Simulation summary

Sr3VPO8 (R3m), at 10 GPa / HSE06 / V/N: 12.3 Å³ per atom
Zn3Al (Pm-3m) / PET-OMat-S (machine-learned potential) / V/N: 15.4 Å³ per atom
ordered Ga0.25Al0.75P0.5As0.5 (Amm2), at 4 GPa / PBEsol / V/N: 20.6 Å³ per atom
Cd2Ga2O5 (R3m) / MACE-MPA-0+D3(BJ) (machine-learned potential) / V/N: 12.9 Å³ per atom
Si6Sn2CGe3 (Fmm2) / PBEsol / V/N: 21.5 Å³ per atom
YPd6Sb (P4/mmm) / MACE-MPA-0 (machine-learned potential) / V/N: 17.2 Å³ per atom
ordered ZnSe0.8Te0.2 (I-4m2), +1% biaxial strain in the (100) plane / HSE06 / V/N: 24.6 Å³ per atom
monoclinic HfO2, +3% uniaxial strain along [001] / PET-OMAD-S (machine-learned potential) / V/N: 11.5 Å³ per atom; vs experimental value: unstrained HfO2 (P21/c): volume 11.53 Å³/atom (diffraction)
ordered Sn0.1Ge0.3Si0.6 (Imm2) / HSE06 / V/N: 22.1 Å³ per atom
Sr3Ti2SnO9 (P-3m1) / CAM-B3LYP / V/N: 12.3 Å³ per atom
GeSSe (P21/c) / r2SCAN+D3(BJ) / V/N: 26.2 Å³ per atom
MoNiAl2 (P4mm) / LDA / V/N: 13.6 Å³ per atom
ordered ZnS0.5Se0.25Te0.25 (Pm), -1.6% uniaxial strain along [100] / Stillinger-Weber (force field) / V/N: 22.7 Å³ per atom
YCuMg5 (P4/mmm) / r2SCAN / V/N: 22.9 Å³ per atom
LaScNi2Sn2 (P-3m1), at 1 GPa / PBEsol / V/N: 20.1 Å³ per atom
ordered Ca4Sn0.5Ge0.5P (I4/mmm) / PBEsol / V/N: 28.8 Å³ per atom